DFT results

DFT (PBEsol) gives Mg$_{2}$SrO$_{3}$ (space group Immm) a cell volume per atom of 12.1 Å^3/atom.

DFT (PBEsol) predicts that K2CaMgAs2 (space group P-4m2) has a Hill-averaged shear modulus G$_{H}$ of 15.39 GPa, an E$_{VRH}$ of 38.71 GPa, a C$_{11}$ of 55.44 GPa, a C$_{12}$ of 10.24 GPa and a C$_{13}$ of 16.41 GPa.

SevenNet-l3i5 (machine-learned potential) predicts that AlAuHf (space group P6$_{3}$/mmc) has an E$_{form}$ of -0.56 eV/atom.

DFT (PBEsol) gives MnNi2Al3 (space group P4/mmm) an E$_{form}$ of -0.53 eV/atom.

HSE12 predicts that CuNiRuTi$_{3}$ (space group P4mm) has a cell volume per atom of 14.0 Å^3/atom.

DFT (r2SCAN) predicts that AlTa$_{2}$ZrC$_{2}$ (space group P6$_{3}$/mmc) has a D(E) averaged from about 0.4 eV below to about 0.4 eV above E$_{F}$ of 0.261 states/eV per atom.

MACE-MPA-0 (machine-learned potential) predicts that SrCu2O3 (space group Pmmn) (-0.5% uniaxial strain along [001]) (remark: without LO-TO splitting) has a top zone-centre optical mode of 562 1/cm.

DFT (r2SCAN) gives Cd$_{2}$LaCa (space group Fm-3m) (in the unit cell of CaLaRh$_{2}$) a ⟨d$_{NN}$⟩ of 3.020 Å and a ⟨d⟩ from the Cd site to its 8 NNs of 3.020 Å.

HSE06+D3(BJ) gives GeSiC$_{2}$ (space group P-6m2) (at 1.5 GPa) a calculated energy gap of 2.14 eV.

DFT (PBEsol) gives K2NiF4-type ZrBa$_{2}$O$_{4}$ (+2% [100] uniaxial strain) a calculated minimum direct band gap of 3.053 eV.

PET-OMat-S (machine-learned potential) predicts that ZnPt$_{6}$Sb (space group Fm-3m) has a cell volume per atom of 16.0 Å^3/atom.

PBEsol+DMFT predicts that Al$_{3}$FeMn (space group Cmcm) has a largest local d moment surviving at long times in the paramagnet of 1.377 μ_B, a largest equal-time local magnetic moment of any d shell of 2.203 μ_B and a quasiparticle mass renormalization of 2.296.

DFT (r2SCAN) gives GaAlSb$_{2}$ (space group P-4m2) a frequency of the highest optical mode at Γ in the computed cell of 329.6 1/cm and a formation energy referenced to the F-43m phases of GaSb and AlSb of 4.106 meV atom⁻¹.

DFT (r2SCAN) gives InAl$_{2}$AsBi$_{2}$ (space group P3m1) a ρ$_{calc}$ of 5.931 g/cm^3, a ⟨d$_{NN}$⟩ of 2.683 Å, an a of 4.418 Å, a cell length c of 10.96 Å and a ⟨d⟩ from the Bi site to its 4 NNs of 2.767 Å.

SCAN predicts that Mn$_{3}$Nb$_{2}$Sc (space group P4/mmm) (at 2 GPa) (remark: doubtful: the cells may be in different spin or electronic states, so their differences needn't come from the stated change) has a D(E) averaged from about 0.2 eV below to about 0.2 eV above E$_{F}$ of 0.668 states/eV per atom, a spin polarization P close to the Fermi level of -65.02 % and a max. atomic spin moment m$_{s}$ of 2.620 μ_B.

When GaN (P63mc) is measured, the volume is 11.52 Å³/atom (diffraction). GFN1-xTB (tight binding) gives GaN (gallium nitride) (space group R3m) a cell volume per atom of 12.9 Å^3/atom.

r2SCAN+D3(BJ)-ATM gives KCd2InTe4 (space group I-42m) a hole conductivity effective mass (directional harmonic mean) of 0.389 m0.

DFT (PBEsol) predicts that Al$_{4}$Cu$_{2}$Pt (space group Cmmm) has an E$_{form}$ of -0.47 eV/atom.

SevenNet-l3i5 (machine-learned potential) gives LaAu2GeSi (space group I4mm) (remark: without LO-TO splitting) a top zone-centre optical mode of 295 1/cm.

DFT (r2SCAN) gives Ir5Pt (space group P4/mmm) an electron-phonon resistivity at 300 K of 7.7 μΩ-cm.

DFT (r2SCAN) predicts that ZnW$_{4}$GeC$_{2}$ (space group P-6m2) has an electron-phonon resistivity at 300 K of 39.5 μΩ-cm.

HSEsol predicts that Mg$_{2}$CaSe$_{3}$ (space group Immm) (in the unit cell of CaMg$_{2}$S$_{3}$) has a calculated minimum direct band gap of 3.714 eV.

AM05 gives TiNaKRbOF$_{5}$ (space group Imm2) a hole conductivity effective mass (directional harmonic mean) of 4.149 m0.

DFT (PBEsol) gives AgNiIrBa (space group R3m) a C$_{13}$ of 40.97 GPa, a C$_{33}$ of 90.84 GPa, a C$_{44}$ of 13.59 GPa, a Drude plasma energy ħω_p averaged over directions of 2.534 eV, an ab-plane unscreened plasma frequency of 2.781 eV and a free-carrier plasma energy in the c direction of 1.945 eV.

PET-MAD-S 1.6 (machine-learned potential) gives GaIn$_{5}$P$_{6}$ (space group P3m1) a cell volume per atom of 24.8 Å^3/atom.

rev-vdW-DF2 gives Sc3RuAg2 (space group P4/mmm) (-1% uniaxial strain along [001]) a D(E) averaged from about 0.2 eV below to about 0.2 eV above E$_{F}$ of 0.673 states/eV per atom, an elastic strain energy of 0.498 meV atom⁻¹ and a σ (uniaxial, tension positive) of -0.870 GPa.

r2SCAN+D3(BJ) gives AlBP$_{2}$ (space group P-4m2) (-0.5% [110] uniaxial strain) an elastic strain energy of 0.184 meV atom⁻¹ and a σ (uniaxial, tension positive) of -0.707 GPa.

hybrid DFT (HSE06) predicts that AuLaSe$_{2}$ (space group Pnnm) ((010) in-plane biaxial strain of -3%) (remark: without LO-TO splitting) has a top zone-centre optical mode of 232 1/cm.

DFT (PBEsol) gives AlGa$_{3}$PAs$_{3}$ (space group Pmm2) ((001) in-plane biaxial strain of +0.5%) a min. optical phonon freq. at Γ (imag. as negative) of 71.51 1/cm.

hybrid DFT (HSE06) predicts that InHgPS (space group R3m) has an E$_{form}$ of -0.33 eV/atom.

Experiment gives Zn3CdO4 (alloy, P63mc) a band gap of 2.46 eV (film, near-band-edge luminescence). PBE0 gives Zn$_{3}$CdO$_{4}$ (space group P-4m2) a calculated minimum direct band gap of 2.476 eV.

r2SCAN-L gives AlKO$_{3}$ (space group P4mm) a D(E) averaged from about 0.2 eV below to about 0.2 eV above E$_{F}$ of 1.545 states/eV per atom.